Within SG4, La2Cu2GeAl (P-6m2) is found to have a ΔHf of -0.46 eV per atom.

CuZnSb (Cmcm) was studied in HSE06 hybrid DFT (remark: doubtful: it includes the strain energy of another functional's geometry), where its ΔHf equals 0.01 eV per atom.

Within HSE06 hybrid DFT, cristobalite-type germanium oxide (P4₁2₁2) (-1.5% biaxial strain parallel to (100)) is found to have a calculated lowest direct bandgap of 5.462 eV. Measurements on unstrained GeO2 (rutile, P42/mnm) find a band gap of 4.68 eV.

Within MACE-MPA-0 (machine-learned potential), TiPdCuGa (F-43m) is found to have a G_Hill of 22.91 GPa, a Young's modulus (Voigt–Reuss–Hill average) of 64.96 GPa, a second-order elastic constant C11 of 133.3 GPa, a second-order elastic constant C12 of 131.6 GPa, a second-order elastic constant C44 of 72.35 GPa and a νH of 0.418.

Cu5Bi (C2/m) was studied in DFT (PBEsol), where its ρ equals 10.38 g/cm^3, its mean distance to the closest neighbouring atom equals 2.531 angstrom, its unit-cell parameter a equals 4.498 angstrom, its b lattice parameter equals 8.804 angstrom, its cell length c equals 4.353 angstrom and its β (conventional cell) equals 102.1 deg.

Ga₄PSb₃ (Cm) (-2.4% biaxial strain parallel to (001)) was studied in DFT (PBEsol) (remark: without LO-TO splitting), where its ω_max(Γ) equals 331 cm⁻¹.

Sc₅YN₆ (P2/m) was studied in MACE-MPA-0 (machine-learned potential) (remark: without LO-TO splitting), where its ω_max(Γ) equals 653 cm⁻¹.

Within N12-SX, GaAl₃N₄ (R3m) (under 4 GPa pressure) is found to have a calculated electronic band gap of 4.11 eV. In the lab, Al0.75Ga0.25N (alloy, wurtzite, P63mc) shows a band gap of 5.25 eV (film, 300 K, deep-UV photoluminescence).